| formula | symmetry | system | theory | remark | calculated direct band gap [eV] | lab value |
|---|---|---|---|---|---|---|
| β-YF3 | - | - | HSE06 | - | 10.11 | - |
| α-InCuSe2 | - | - | HSE06 | - | 0.83 | band gap 1.04 eV (298 K) |
| NdScO3 | Pnma | - | LDA | 4f levels left out | 4.37 | NdScO3 (Pnma): optical gap 5.52 eV (extrapolated as a direct edge, at an unstated temperature, by spectroscopic ellipsometry, on a film) |
| In2Ag2GeSe6 | Cc | on the r2SCAN+rVV10 structure | HSE06 | - | 1.35 | optical gap 1.55 eV (single crystal, 300 K) |
| potassium red bronze (Mo3KO9) | - | on the r2SCAN structure | G0W0@r²SCAN | - | 1.46 | - |
| ZnTmCsTe3 | Cmcm | on the r2SCAN+rVV10 structure | B3LYP | 4f levels left out | 2.52 | - |
| MgLiPO4 | Pnma | - | HSE06+D3 | - | 7.84 | - |
| Ca2MgSi2O7 | P-421m | - | HSE06+D3 | - | 6.89 | - |
| AgSbO3 | Fd-3m | on the r2SCAN structure | PBE0 | - | 2.84 | band gap 2.3 eV (powder, spectroscopic ellipsometry) |
| delta-NaAsSe2 | - | - | HSEsol | - | 1.70 | NaAsSe2 (gamma, monoclinic Pc): band gap 1.87 eV (powder, 300 K, diffuse reflectance) |
| NaCl-type SrSe | - | - | BEEF-vdW | - | 3.00 | smallest direct gap 4.47 eV (single crystal, optical spectra) |
| CdP4 | P21/c | on the r2SCAN structure | r²SCANh | - | 1.25 | band gap 0.91 eV |
| orpiment (As2S3) | - | on the r2SCAN+rVV10 structure | an optimally tuned hybrid with spin-orbit coupling | - | 3.19 | As2S3 (phase not stated): smallest direct gap 2.9 eV (single crystal, 10 K, strong direct-transition edge, optical absorption) |
| monoclinic WO3 | P21/c | on the r2SCAN structure | LC-ωPBE | - | 8.18 | smallest direct gap 3.5 eV (direct optical gap, photoelectrochemical) |
| NbCuK2S4 | Fddd | on the r2SCAN+rVV10 structure | B3LYP | - | 3.59 | - |
| iridarsenite (IrAs2) | P21/c | on the r2SCAN structure | GLLB-SC | - | 1.22 | - |
| K2Mn(SO4)2·2H2O | P-1 | - | HSEsol | - | 5.91 | - |
| GaSm4SbS9 | Aea2 | - | B3LYP | 4f levels left out | 3.50 | band gap 2.23 eV (orthorhombic) |
| rock-salt SnTe | Fm-3m | - | PBE0 | - | 0.73 | band gap 0.18 eV (rock salt) |
| chiolite (Al3Na5F14) | - | - | r²SCAN-L | - | 7.36 | - |
| BiTeCl | P63mc | on the r2SCAN+rVV10 structure | CAM-B3LYP | - | 4.14 | band gap 0.7 eV (polar hexagonal layered, optical spectroscopy) |
| RbYTe2O6 | Pnma | on the r2SCAN structure | mTASK | - | 4.57 | - |
| CdK3B5O10 | P21/c | on the r2SCAN structure | LC-ωPBE | - | 11.41 | - |
| AuRbCl4 | C2/c | on the r2SCAN+rVV10 structure | PBE0 | - | 3.94 | - |
| CsSbSe2 | P21/c | - | MS2 | - | 1.70 | - |
| β-CdTeO3 | Pnma | - | revPBE+D3 | - | 2.72 | - |
| Nowotny–Juza ZnLiP | - | - | LDA | - | 1.76 | - |
| CsIO3 | R3m | - | MS2 | - | 3.35 | band gap 4.2 eV (powder) |
| double perovskite WMgBa2O6 | Fm-3m | - | PBE0 | - | 5.23 | - |
| Li4GeS4 | Pnma | on the r2SCAN structure | r²SCANh | - | 3.67 | band gap 4.13 eV (orthorhombic) |
| perite BiPbO2Cl | - | on the r2SCAN structure | CAM-B3LYP | - | 5.87 | optical gap 2.45 eV (at an unstated temperature, by diffuse reflectance, on a powder) |
| skutterudite CoAs3 | Im-3 | on the r2SCAN structure | HSE06 | - | 0.65 | band gap 0.18 eV (skutterudite, polycrystal, hot-pressed, thermal gap from resistivity) |